| compound | symmetry | case | lab value | theory | remark | result |
|---|---|---|---|---|---|---|
| Ti2VSi2 | P4/mbm | +1% uniaxial strain along [110], other dimensions held | - | MS2 | - | calculated E_gap 0.0 eV |
| kotulskite (PdTe) | P6_3/mmc, No. 194 | +2.4% uniaxial strain along [1-100], other dimensions held | unstrained PdTe (P63/mmc): band gap 0 eV (a metal, no gap) | DFT (LDA) | - | calculated E_gap 0.0 eV |
| alpha-Sn | - | -3% uniaxial strain along [110] | - | v2-sregTM | - | near-Fermi-level density of states (DOS, window half-width ≈ 0.2 eV) 0.046 states/eV per atom |
| orthorhombic Hg4MgZnSe4Te2 | C222, No. 21 | - | - | DFT-PBEsol | - | polycrystalline shear wave velocity 1.472 km s⁻¹; Θ_D (elastic) 160.7 K |
| hexagonal Li3Sr3P2Sb | P-62m, No. 189 | - | - | PET-OMAD-S (machine-learned potential) | - | lowest ω_opt(Γ) (< 0 if imaginary) 95.28 1/cm; κ_l,avg (300 K) 2.403 W m-1 K-1; κ_lat ⊥ c at 300 K 1.964 W m-1 K-1; c-axis lattice thermal conductivity at 300 K 3.281 W m-1 K-1; directionally averaged lattice thermal conductivity at 300 K without isotope scattering 2.413 W m-1 K-1 |
| tetragonal Hf-Pd-Al compound HfPdAl2 | P4/mmm, No. 123 | on the lattice of HfPdGa2 | - | N12 | - | lowest ω_opt(Γ) (< 0 if imaginary) 138.4 1/cm |
| Ca2AsPS6 | R3 | -1% biaxial strain in the (0001) plane | - | r²SCAN+D3(BJ) | without LO-TO splitting | top zone-centre optical mode 577 1/cm |
| rhombohedral ordered Mg0.4Zn0.6O | R3m, No. 160 | - | - | DFT-PBEsol | - | VRH shear modulus G 42.43 GPa; aggregate Young's modulus Y (VRH) 115.2 GPa; second-order elastic constant C11 196.8 GPa; second-order elastic constant C12 116.7 GPa; second-order elastic constant C13 90.03 GPa |